Simulation summary

Task: estimate the PET-OMAD-S (machine-learned potential) result for HfTiZnGa (I-4m2).
Answer: C44 85.66 GPa, Poisson's ratio (Voigt–Reuss–Hill average) 0.300, longitudinal sound velocity vl (polycrystalline) 4.497 km/s, polycrystalline shear wave velocity 2.402 km/s and Debye temperature from elastic wave velocities 315.1 K

Task: estimate the PET-OMAD-S+D3(BJ) (machine-learned potential) result for Lu2GaAl2N5 (I-4m2).
Answer: C44 48.78 GPa, Poisson's ratio (Voigt–Reuss–Hill average) 0.353, longitudinal sound velocity vl (polycrystalline) 5.728 km/s, polycrystalline shear wave velocity 2.733 km/s and Debye temperature from elastic wave velocities 393.9 K

Task: estimate the SevenNet-0 (machine-learned potential) result for tetragonal RbCsTe (P4/nmm).
Answer: C44 4.71 GPa, Poisson's ratio (Voigt–Reuss–Hill average) 0.238, longitudinal sound velocity vl (polycrystalline) 1.745 km/s, polycrystalline shear wave velocity 1.023 km/s and Debye temperature from elastic wave velocities 89.38 K

Task: estimate the PBEsol result for tetragonal SiSe2 (I-42d).
Answer: C44 26.68 GPa, highest zone-center phonon frequency of the computed cell 442.9 cm⁻¹, Poisson's ratio (Voigt–Reuss–Hill average) 0.226, longitudinal sound velocity vl (polycrystalline) 3.270 km/s, polycrystalline shear wave velocity 1.946 km/s and Debye temperature from elastic wave velocities 218.1 K

Task: estimate the PBEsol result for cubic Rh (Fm-3m).
Answer: C44 213.6 GPa, Poisson's ratio (Voigt–Reuss–Hill average) 0.253, longitudinal sound velocity vl (polycrystalline) 6.481 km/s, polycrystalline shear wave velocity 3.728 km/s and Debye temperature from elastic wave velocities 517.8 K
When Rh (Fm-3m) is measured, the C44 is 184 GPa (fcc, 300 K), the Poisson's ratio is 0.26 (fcc), the longitudinal speed of sound is 6 km/s (polycrystal), the transverse speed of sound is 3.64 km/s (polycrystal) and the Debye temperature is 500 K (calorimetric, low-temperature heat capacity).

Q: What does PBEsol give for cubic CaLaAuCu (F-43m)?
A: The C44 is 26.52 GPa, the Poisson's ratio (Voigt–Reuss–Hill average) is 0.327, the longitudinal sound velocity vl (polycrystalline) is 3.483 km/s, the polycrystalline shear wave velocity is 1.766 km/s and the Debye temperature from elastic wave velocities is 206.1 K.

Task: estimate the PET-MAD-S 1.6 (machine-learned potential) result for hexagonal Mg4Cu2SnGe (P-6m2).
Answer: C44 25.75 GPa, Poisson's ratio (Voigt–Reuss–Hill average) 0.323, longitudinal sound velocity vl (polycrystalline) 4.382 km/s, polycrystalline shear wave velocity 2.239 km/s and Debye temperature from elastic wave velocities 281.6 K

Task: estimate the HSE06 result for cubic Ir2CuAl (Fm-3m).
Answer: C44 150.5 GPa, Poisson's ratio (Voigt–Reuss–Hill average) 0.294, longitudinal sound velocity vl (polycrystalline) 5.224 km/s, polycrystalline shear wave velocity 2.820 km/s and Debye temperature from elastic wave velocities 397.2 K

Task: estimate the MACE-MPA-0 (machine-learned potential) result for rhombohedral BaB2PbO6 (R-3).
Answer: C44 26.55 GPa, Poisson's ratio (Voigt–Reuss–Hill average) 0.335, longitudinal sound velocity vl (polycrystalline) 4.809 km/s, polycrystalline shear wave velocity 2.394 km/s and Debye temperature from elastic wave velocities 329.8 K

Q: What does PET-OMat-S (machine-learned potential) give for tetragonal VNi6Sn (P4/mmm)?
A: The C44 is 96.72 GPa, the Poisson's ratio (Voigt–Reuss–Hill average) is 0.307, the longitudinal sound velocity vl (polycrystalline) is 5.648 km/s, the polycrystalline shear wave velocity is 2.983 km/s and the Debye temperature from elastic wave velocities is 433.0 K.

Q: What does PET-OMat-S (machine-learned potential) give for CdAu5Al (P4/mmm)?
A: The C44 is 34.15 GPa, the Poisson's ratio (Voigt–Reuss–Hill average) is 0.399, the longitudinal sound velocity vl (polycrystalline) is 3.107 km/s, the polycrystalline shear wave velocity is 1.272 km/s and the Debye temperature from elastic wave velocities is 161.5 K.

Q: What does HSE06 give for Pd2InGa (P4/mmm)?
A: The C44 is 51.48 GPa, the Poisson's ratio (Voigt–Reuss–Hill average) is 0.367, the longitudinal sound velocity vl (polycrystalline) is 4.277 km/s, the polycrystalline shear wave velocity is 1.958 km/s and the Debye temperature from elastic wave velocities is 260.6 K.